Computed values

1. CsO3Cl (Pmn21), (100) biaxial strain, ε = +4.5%: PET-OMAD-S+D3(BJ) (machine-learned potential) total energy per atom referenced to zero strain 6.167 meV/atom, average in-plane normal stress (+ tensile, − compressive) 1.079 GPa
2. HfWO5 (Pm), under biaxial strain of +3% in the (100) plane, other dimensions fixed: GGA-PBE avg. NN distance rNN 1.931 Å, shortest W nearest-neighbour distance 1.814 Å, distance from W to its farthest first-shell neighbor 2.098 Å
3. WGeSi (I4mm), at 12 GPa: r2SCAN meta-GGA volume 14 Å^3/atom
4. CdGeN2 (cadmium germanium nitride) (P21/c): SevenNet-0 (machine-learned potential) volume 14 Å^3/atom
5. ordered Mg0.25Zn0.75O (Cm), (100) biaxial strain, ε = -2.4%: DFT-LDA (remark: doubtful: it includes the strain energy of another functional's geometry) total energy per atom referenced to zero strain 1.517 meV/atom
6. Ti3MoCo2 (Fmm2), +1% axial strain in the [100] direction: EAM (force field) volume 15 Å^3/atom
7. Mo6PbSe4S4 (P-1), (001) biaxial strain, ε = +0.5%: GFN1-xTB (tight binding) (remark: doubtful: the average over energy may be far from the value at the Fermi level itself, and can even change the other way) DOS within ~0.4 eV of EF 0.632 states/eV per atom
8. PbSi5N8 (Pm): PET-MAD-S 1.6 (machine-learned potential) polycrystalline shear modulus in the Voigt-Reuss-Hill approximation 86.82 GPa, isotropic Young's modulus in the Voigt–Reuss–Hill (VRH) scheme 222.6 GPa, Poisson's ratio νH in the Hill approximation 0.282, longitudinal wave velocity of the polycrystalline aggregate 7.737 km s⁻¹, polycrystalline transverse sound velocity 4.263 km s⁻¹, θD^el 628.2 K
9. CsAsTe2 (P4/mbm): r2SCAN meta-GGA volume 39 Å^3/atom
10. AuInTe2 (R3m): GGA-PBE unit cell dimension a 4.627 Å, lattice constant c 22.50 Å, volumetric mass density 6.769 g/cm^3, avg. NN distance rNN 2.788 Å
11. GePb2C2 (R3m): rev-vdW-DF2 DOS within ~0.2 eV of EF 0.364 states/eV per atom
12. RuNbS4 (P-6m2): GGA-PBEsol (remark: doubtful: it includes the strain energy of another functional's geometry) ΔEf -0.7 eV atom⁻¹
13. CdSn3O4, two-dimensional (2D) nanosheet: HSE06@PBE computed Eg 2.7 eV
14. cuprite-type silver oxide, (001) biaxial strain, ε = +1.6%: DFT-LDA (remark: without LO-TO splitting) highest phonon wavenumber at q = 0 (without LO–TO splitting) 604 cm^-1; vs expt.: unstrained Ag2O (Pn-3m): highest zone-centre phonon 540 cm⁻¹ (powder, 300 K, far-infrared absorption)
15. InTiAs2 (P3m1): PET-OMat-S (machine-learned potential) ΔEf -0.2 eV atom⁻¹
16. FeCo3 (P4/mmm), (100) biaxial strain, ε = +1%: GGA-PBE DOS within ~0.2 eV of EF 1.066 states/eV per atom, average band velocity magnitude at EF 3.060 10⁵ m/s, spin polarisation of the electronic states near the Fermi level -67.88 %, maximum atom-resolved spin moment 2.615 μ_B, total energy per atom referenced to zero strain 2.287 meV/atom, average in-plane normal stress (+ tensile, − compressive) 3.632 GPa
17. CdZnSe2 (R3m): GGA-PBEsol unit cell dimension a 4.134 Å, lattice constant c 20.45 Å, volumetric mass density 5.524 g/cm^3, avg. NN distance rNN 2.491 Å, minimum distance from Cd to any other atom 2.598 Å
18. molybdenum trioxide-II (P21/m): PET-OMAD-S (machine-learned potential) (remark: doubtful: it includes the strain energy of another functional's geometry) total energy with respect to the P21/c structure 42.86 meV/atom
19. ordered Sb2Se1.5Te1.5, two-dimensional (2D) nanosheet, -3% equibiaxial in-plane strain: GGA-PBE VBM depth below vacuum 4.8 eV
20. Ti2CSn MAX phase, +2.25% [0001]/[1-100] shear strain: WC DOS within ~0.2 eV of EF 0.461 states/eV per atom, total energy per atom referenced to zero strain 2.364 meV/atom, shearing stress (τ) 2.272 GPa
21. NaLaZr2O6 (Fm-3m): WC (remark: doubtful: it includes the strain energy of another functional's geometry) total energy with respect to the Cm structure 102.2 meV/atom
22. PbSn2SSe2 (P-3m1), -3.6% biaxial strain in the (11-20) plane: RPBE (remark: without LO-TO splitting) highest phonon wavenumber at q = 0 (without LO–TO splitting) 207 cm^-1
23. 2H-WSe2 (P63/mmc), -2.25% biaxial strain in the (0001) plane, other dimensions held: PBE+D3(BJ) avg. NN distance rNN 2.522 Å, shortest Se nearest-neighbour distance 2.522 Å, distance from Se to its farthest first-shell neighbor 2.522 Å
24. GaBAsSb (Pmm2): GGA-PBE ΔEf 0.2 eV atom⁻¹
25. Cs2Cr6O13 (C2/m): PBE+U maximum atom-resolved spin moment 2.630 μ_B
26. FePb2TaO6 (Fm-3m): GGA-PBE (remark: not the ground state) computed Eg 0.3 eV
27. MgSnO3 (magnesium metastannate) (Pm-3m): MACE-MPA-0 (machine-learned potential) B0 164 GPa
28. ordered Mg0.5Zn0.5O (Cm), -0.75% axial strain in the [100] direction: PET-OMAD-S (machine-learned potential) volume 12 Å^3/atom
29. TiFeO3 (Cmcm): GGA-PBEsol volumetric mass density 5.298 g/cm^3, avg. NN distance rNN 1.991 Å, unit cell dimension a 2.851 Å, b-axis lattice constant 9.326 Å, lattice constant c 7.153 Å, minimum distance from Fe to any other atom 2.083 Å; vs expt.: TiFeO3 (ilmenite, R-3): density 4.72 g/cm³ (from specific gravity)
30. Sn3SSe2 (P-3m1), at 4.5 GPa: GGA-PBE (remark: without LO-TO splitting) highest phonon wavenumber at q = 0 (without LO–TO splitting) 212 cm^-1
31. SnPt3Se8 (C2/m), (100) biaxial strain, ε = +1%: PBE+D3(BJ) volume 21 Å^3/atom
32. TaSiCSn (Pmm2), -1.5% uniaxial strain along [001]: GGA-PBEsol (remark: doubtful) average band velocity magnitude at EF 2.933 10⁵ m/s